* beta′-AgZn, -0.5% uniaxial strain along [111]: PBE mean atomic volume 16.1 Å3/atom; vs lab value: unstrained AgZn (Pm-3m): volume = 15.72 Å³/atom (diffraction)
* Ca2ZrSnO6 in P4/mmm, at 5 GPa: rigid-ion Morse (force field) mean atomic volume 13.2 Å3/atom
* RbNaNiF4 in I4mm: PBEsol mean atomic volume 15.0 Å3/atom
* TaVH in Cm: PET-OMat-S (machine-learned potential) mean atomic volume 11.4 Å3/atom
* AgSb2Au in Cmmm, at 4.5 GPa: LDA mean atomic volume 20.5 Å3/atom
* ordered ZrGe0.5Si1.5 in C2/m: PBE mean atomic volume 17.2 Å3/atom
* ferroelectric orthorhombic hafnium oxide: PBEsol mean atomic volume 10.9 Å3/atom; vs lab value: HfO2 (P21/c): volume = 11.53 Å³/atom (diffraction)
* ordered InP0.5As0.5 in P3m1: PBE mean atomic volume 28.0 Å3/atom
* copper gallium sulfide (CuGaS2) in R-3m: r2SCAN mean atomic volume 15.6 Å3/atom; vs lab value: CuGaS2 (I-42d): volume = 18.75 Å³/atom (diffraction)
* Pb2ZrSnO6 in P4mm: PBE mean atomic volume 14.6 Å3/atom
* NbReSe4 in P-6m2: rev-vdW-DF2 mean atomic volume 21.0 Å3/atom
* Ga2BP3 in P3m1: PET-OMAD-S (machine-learned potential) mean atomic volume 17.1 Å3/atom